WZrSSe3 [P3m1] was studied in PBE+D3(BJ), where its volume equals 21.2 Å^3/atom. Within PBEsol, ordered Hf0.25Zr0.75O2 [#25] (biaxially strained by +1% in the (100) plane) is found to have a harmonic mean of the directional hole effective masses of 1.196 m_e, a strain energy per atom of 1.740 meV per atom and an average in-plane stress (σ_xx + σ_yy)/2 (tensile > 0) of 2.827 GPa. La4P2O3 [#187] was studied in PBE, where its volume equals 22.4 Å^3/atom. Si2CGe [#8] (strained +1.2% in shear between [010] and [001]) was studied in LDA, where its density of electronic states g(E) within roughly 0.2 eV on either side of the Fermi level equals 0.130 states/eV per atom. Within PBEsol, hP12-tungsten diboride [#194] (biaxially strained by -2.4% in the (10-10) plane, cell otherwise fixed) is found to have a density of electronic states g(E) within roughly 0.4 eV on either side of the Fermi level of 0.250 states/eV per atom. sulvanite-type copper tantalum selenide (under uniaxial strain of +2.4% in the [111] direction) was studied in r²SCAN, where its minimum optical phonon frequency ω_min at the Γ point (imaginary modes negative) equals 74.72 1/cm, its ε_∞ (isotropic average) equals 6.502, its mean long-wavelength refractive index equals 2.550 and its n_e − n_o equals 0.025. Cu4SnP10 [#160] was studied in MACE-MPA-0 (machine-learned potential), where its volume equals 18.2 Å^3/atom. InAlAsSb [P3m1] was studied in PET-OMat-S (machine-learned potential), where its E_f equals -0.21 eV per atom. Within PBEsol, cubic perovskite calcium stannate (under an applied pressure of 2.5 GPa) is found to have a cell parameter a of 4.006 Å, a ρ of 5.339 g/cm^3, a mean nearest-neighbor separation of 2.169 Å and an average Sn-site bond length (6 nearest neighbors) of 2.003 Å. Experimentally, CaSnO3 (Pm-3m) at ambient pressure has a = 3.8 Å (diffraction). Experimentally, CaSnO3 (perovskite type, Pnma) at ambient pressure has a density of 5.572 g/cm³ (X-ray cell volume). VSiC2 [#156] was studied in LDA, where its density of electronic states g(E) within roughly 0.2 eV on either side of the Fermi level equals 0.243 states/eV per atom. PbTiS3 [#221] was studied in r²SCAN, where its cell parameter a equals 4.760 Å, its ρ equals 5.410 g/cm^3, its mean nearest-neighbor separation equals 2.577 Å, its minimum distance from Pb to its nearest neighbors equals 3.366 Å and its maximum distance from Pb to its first-shell neighbors equals 3.366 Å. In experiments on PbTiS3 (tetragonal), the density is 5.74 g/cm³ (calculated from X-ray cell). ordered InP0.5As0.5 [#115] (under an applied pressure of 1 GPa) was studied in PBEsol, where its volume equals 26.2 Å^3/atom. ordered Ge0.25Si0.75 [#160] (biaxially strained by +1.5% in the (0001) plane) was studied in Tersoff (force field) (remark: without LO-TO splitting), where its highest Γ-point phonon frequency equals 503 1/cm. Experimentally, Ge0.25Si0.75 (diamond-type random alloy, Fd-3m) has a highest zone-centre phonon of 502 cm⁻¹ (film, 300 K, Raman scattering). L12 ScAl3 [Pm-3m] (+1.5% biaxial strain in the (001) plane, other dimensions held) was studied in PET-OMat-S (machine-learned potential) (remark: without LO-TO splitting), where its highest Γ-point phonon frequency equals 320 1/cm. Within SevenNet-l3i5 (machine-learned potential), CoNiSi4 [#166] (biaxially strained by -1% in the (10-10) plane) is found to have a strain energy per atom of 1.542 meV per atom and an average in-plane stress (σ_xx + σ_yy)/2 (tensile > 0) of -1.903 GPa. In2NAs [#156] was studied in PBE+D3, where its density of electronic states g(E) within roughly 0.2 eV on either side of the Fermi level equals 0.198 states/eV per atom. Within EAM (force field), Co3Pd [C2/m] is found to have a volume of 12.3 Å^3/atom. Within EAM (force field), Mg2Cu3Au [R-3m] (remark: doubtful: it relaxed to a cell whose proportions differ from the given one's by over 8%) is found to have a volume of 16.1 Å^3/atom. Within rVV10, ottemannite tin sesquisulfide [#62] (biaxially strained by +3% in the (010) plane) (remark: without LO-TO splitting) is found to have a highest Γ-point phonon frequency of 289 1/cm. Cd3Be3S5Te [#156] was studied in PET-OMat-S (machine-learned potential), where its Voigt–Reuss–Hill shear modulus equals 17.87 GPa, its Young's modulus (Voigt–Reuss–Hill average) equals 48.56 GPa, its C11 equals 71.31 GPa, its C12 equals 40.77 GPa, its C13 equals 43.40 GPa and its C33 equals 140.7 GPa. Within PBEsol, Ta2NbN3 [#190] is found to have a cell parameter a of 5.184 Å, a lattice constant c of 5.792 Å, a ρ of 12.24 g/cm^3 and a mean nearest-neighbor separation of 2.073 Å. ScHfFe4 [#216] (biaxially strained by +3% in the (110) plane) was studied in PBEsol, where its density of electronic states g(E) within roughly 0.2 eV on either side of the Fermi level equals 0.749 states/eV per atom, its spin polarization around the Fermi energy equals 13.23 %, its maximum local spin moment equals 1.766 μB and its average in-plane stress (σ_xx + σ_yy)/2 (tensile > 0) equals 7.898 GPa. Within HSE03, ordered W0.5Mo0.5Si2 [#3] (biaxially strained by +1.6% in the (010) plane) is found to have a calculated direct band gap of 0.913 eV. Within LDA, Mg5Se4Te [I-4m2] is found to have a volume of 27.0 Å^3/atom.